DFT results

When cadmium mercury sulfide (CdHgS2) (Pmc21) is calculated with HSE06, the theoretical band gap is 1.3 eV.

When potassium lithium selenide (KLiSe) (P4/nmm) (under 3 GPa pressure) is calculated with PET-OMat-S+D3(BJ) (machine-learned potential), the volume is 21 Å³ per atom. In the lab, KLiSe (P4/nmm) at ambient pressure shows a volume of 24.62 Å³/atom (diffraction).

When the W-Ir-Ti-Al compound WIrTiAl (F-43m) is calculated with r2SCAN, the energy of formation is -0.3 eV per atom.

When Ba4Ra2As3I3 (P-1) is calculated with PBEsol (remark: doubtful), the mean electron mass is 0.43 electron masses.